DFT results

Task: estimate the r2SCAN+rVV10 result for SrPd2As2 [#139].
Answer: bulk modulus 95 GPa

Task: estimate the r2SCAN result for the (132) surface of Mg6PtAg5 [Cmmm].
Answer: surface energy 0.98 J/m²

Task: estimate the r2SCAN result for URu2Pt [#123].
Answer: bulk modulus 253 GPa

Q: What does r2SCAN give for HfTaRe [Imma]?
A: The density is 16.39 g/cm³, the energy above competing phases is -40 meV/atom, the cohesive energy is 7.68 eV/atom and the states at Fermi level is 0.39 per eV per atom.

Q: What does r2SCAN give for the (11-2) surface of SrSeO3 [#11]?
A: The surface energy is 0.42 J/m².

In the lab, Mo2SbS2 (P21/m) shows a volume of 18.68 Å³/atom (diffraction).
Task: estimate the PBEsol result for Mo2SbS2 [#11].
Answer: volume 18.5 Å³ per atom

Q: What does r2SCAN give for the (110) surface of ScCoNiSn [#216]?
A: The adsorption energy of O by r2SCAN is -2.143 eV.

Q: What does HSE06 give for Sn15RuTe16 [#160]?
A: The calculated band gap is 0.00 eV.

Task: estimate the band alignment (HSE06, as a correction to r2SCAN+rVV10) result for the (010) surface of CuHg2AlTe4 [#31].
Answer: limiting barrier from InP by HSE06 -0.35 eV, barrier for holes from InP by HSE06 at the most stable face -0.35 eV and barrier for electrons from InP by HSE06 at the most stable face -0.05 eV

Experiment gives SrHfO3 (cubic perovskite, Pm-3m) a band gap of 6.1 eV.
Task: estimate the PBE0 result for tetragonal SrHfO3 [#140].
Answer: band gap by PBE0 6.49 eV

Task: estimate the r2SCAN result for the (011) surface of Sc2CuGe [#11].
Answer: work function 3.33 eV

Task: estimate the HSE06 result for Tl9SbTe6 [#79].
Answer: calculated band gap 0.74 eV